{"formula": "double perovskite Sr2TiMoO6", "sg": "Fm-3m", "xc": "r²SCAN", "cell volume per atom [A^3/atom]": 12.3}
{"formula": "Tl6Ti2O6S", "sg": "C2/m", "xc": "r²SCAN", "cell volume per atom [A^3/atom]": 23.2}
{"formula": "BaAg2SnTe4", "sg": "I222", "xc": "r²SCAN", "cell volume per atom [A^3/atom]": 34.8}
{"formula": "silicon(IV) oxide (SiO2)", "sg": "Fddd", "case": "no spin", "observed": "SiO2 (P3221): volume = 12.58 Å³/atom (298 K, diffraction)", "xc": "r²SCAN", "cell volume per atom [A^3/atom]": 11.1}
{"formula": "Hf3C2N", "sg": "C2/m", "xc": "r²SCAN", "cell volume per atom [A^3/atom]": 12.2}
{"formula": "TiV2O6", "sg": "C2/m", "xc": "r²SCAN+U", "cell volume per atom [A^3/atom]": 11.6}
{"formula": "Cr4RuC4", "sg": "R3m", "xc": "r²SCAN", "cell volume per atom [A^3/atom]": 8.9}
{"formula": "NaBi3S5", "sg": "C2/c", "xc": "r²SCAN+rVV10", "cell volume per atom [A^3/atom]": 25.9}